Calculated properties

crystal, space group, case, functional, result, experiment
Ba2In2O5, "P4/mmm, tetragonal", -, PBEsol, calculated E_g (direct) 0.823 eV, "Ba2In2O5 (Ima2): optical gap 2.94 eV (at an unstated temperature, by diffuse reflectance spectroscopy, on a polycrystal)"
SO2, P212121, +4.5% shear strain between [001] and [010], HSE06+D3, calculated E_g (direct) 4.771 eV; strain energy per atom 0.753 meV atom⁻¹; shear stress component 0.299 GPa, -